Simulation summary

Compound; Space group; Case; Theory; Remark; Result; experimental value
MoTaW2; P4/mmm; -; DFT (PBE); -; "density of states within about 0.2 eV of the Fermi level 0.378 states/eV per atom; mean Fermi velocity 7.873 10⁵ m/s"; -
trigonal In2PSb; P3m1; at 2 GPa; MS2; -; density of states within about 0.2 eV of the Fermi level 0.025 states/eV per atom; -
tetragonal HfSi2 (hafnium disilicide); I4/mmm; -; r2SCAN meta-GGA; -; volume 15.9 Å³ per atom; HfSi2 (Cmcm): volume = 16.23 Å³/atom (diffraction)
PbCl2 (lead(II) chloride); -; two-dimensional structure; r2SCAN meta-GGA; -; calculated smallest direct gap 4.131 eV; -
rhombohedral Ga5InN6; R3; -; DFT (PBEsol); -; mean electron effective mass 0.14 electron masses; -
orthorhombic Na2CdSe2; Ibam; -; DFT-LDA; -; mean electron effective mass 0.16 electron masses; -
Ta5Al2C3; R-3m; -; LAK; -; density of states within about 0.2 eV of the Fermi level 0.179 states/eV per atom; -
monoclinic Pb3Sn2TiO9; Pm; ε_biax = -0.8% in the (001) plane; MACE-MPA-0 (machine-learned potential); -; "energy relative to the unstrained cell 0.976 meV/atom; mean in-plane stress, positive in tension -1.417 GPa"; -
trigonal NbW2MoS8; P3m1; ε_biax = -1.5% in the (0001) plane; GFN1-xTB (tight binding); doubtful: it relaxed to a cell whose proportions differ from the given one's by over 8%; volume 16.6 Å³ per atom; -
tetragonal Li4NaF5; I4/mmm; keeping the Li4AgF5 lattice; r2SCAN meta-GGA; -; calculated smallest direct gap 7.918 eV; -
cubic Sr4Bi3; I-43d; -1.2% [111] uniaxial strain; DFT (PBEsol); -; "energy relative to the unstrained cell 0.512 meV/atom; uniaxial stress, positive in tension -0.361 GPa"; -
ZrOs2; P63/mmc; +2.4% biaxial strain in the (0001) plane; r2SCAN meta-GGA; doubtful; energy relative to the unstrained cell 25.08 meV/atom; -
RuGe; F-43m; -; DFT (PBEsol); -; calculated band gap 0.32 eV; RuGe (B20 cubic, P213): band gap = 0.15 eV (ceramic, electrical resistivity)
monoclinic TaW5Mo2; Pm; ε_biax = +1% in the (010) plane; MACE-MPA-0 (machine-learned potential); -; volume 16.4 Å³ per atom; -
Hg3Se2Te; P-3m1; -; r2SCAN meta-GGA; -; "density 9.726 g/cm³; mean distance to the nearest neighbour 2.908 Å; lattice constant a 4.138 Å; lattice constant c 10.22 Å; mean distance from the Hg site to its 6 nearest neighbours 2.935 Å"; -
trigonal Ti4Al2CN; P-3m1; -; SevenNet-0 (machine-learned potential); -; volume 13.6 Å³ per atom; -
NbOBrI; -; sheet; DFT (PBE); -; electron affinity 4.39 eV; -
Ag3Sb; Pmmn; +3% biaxial strain in the (010) plane; DFT (PBEsol); -; volume 19.2 Å³ per atom; unstrained Ag3Sb (Pmmn): volume = 19.03 Å³/atom (diffraction)
RbLaS2; R-3m; -1.2% biaxial strain in the (10-10) plane; rev-vdW-DF2; -; calculated smallest direct gap 2.733 eV; -
hexagonal HfZrFe2Al2; P-62m; -; PET-OMat-S (machine-learned potential); -; "shear modulus (Hill average) 43.79 GPa; Young's modulus (Hill average) 118.5 GPa; elastic constant C11 188.7 GPa; elastic constant C12 103.6 GPa; elastic constant C13 123.8 GPa; elastic constant C33 141.7 GPa"; -
triclinic HfW3Se8; P1; -; MACE-MPA-0 (machine-learned potential); -; "shear modulus (Hill average) 38.45 GPa; Young's modulus (Hill average) 98.44 GPa; Poisson's ratio (Hill average) 0.280; longitudinal speed of sound in a polycrystal 3.687 km/s; transverse speed of sound in a polycrystal 2.038 km/s; elastic Debye temperature 247.6 K"; -
trigonal W4S3Se5; P3m1; ε_biax = +3% in the (0001) plane; PBE+D3(BJ); -; "energy relative to the unstrained cell 25.18 meV/atom; mean in-plane stress, positive in tension 6.965 GPa"; -
cubic Na4MgFe3F12; Im-3m; -; r2SCAN meta-GGA; -; net magnetic moment 0.60 μB per atom; -
YScAlInN4; Cm; -; rSCAN; -; hole mass (harmonic mean over directions) 0.682 m_e; -
cubic Ba3SrO4; Pm-3m; +3% [001] uniaxial strain; DFT (PBE); -; "hole mass (harmonic mean over directions) 0.963 m_e; uniaxial stress, positive in tension 2.471 GPa"; -
rhombohedral CdHgTe2; R3m; -; DFT (PBEsol); -; "density 6.899 g/cm³; mean distance to the nearest neighbour 2.808 Å; lattice constant a 4.593 Å; lattice constant c 22.46 Å; mean distance from the Te site to its 4 nearest neighbours 2.811 Å"; -
monoclinic TaVN2; Cm; -; MACE-MPA-0 (machine-learned potential); doubtful: it relaxed to a cell whose proportions differ from the given one's by over 8%; lowest optical phonon at the zone centre (negative if imaginary) 43.88 cm⁻¹; -
orthorhombic In8AsPSb6; Imm2; -0.75% [100] uniaxial strain; r2SCAN meta-GGA; -; "energy relative to the unstrained cell 0.383 meV/atom; uniaxial stress, positive in tension -0.492 GPa"; -
orthorhombic SiO2 (silicon dioxide); Ima2; +2% biaxial (001) strain at constant perpendicular cell length; DFT (PBEsol); -; mean electron effective mass 0.61 electron masses; SiO2 (amorphous): electron mass = 0.5 m_e (film, tunnelling effective mass, thermally grown thin oxide, Fowler-Nordheim tunnelling)
orthorhombic FeCoPtNi; Pmmm; -; DFT (PBEsol); -; net magnetic moment 1.41 μB per atom; FeCoPtNi (alloy, Fm-3m): saturation moment per atom = 1.452 μB (50 K, isothermal magnetization)
monoclinic SnGe2Si3N8; Pm; -; PET-OMat-S (machine-learned potential); -; elastic Debye temperature 588.5 K; -
I-gold monobromide; -; +3.6% [001]/[100] shear strain; r2SCAN+D3(BJ); -; mean electron effective mass 0.20 electron masses; -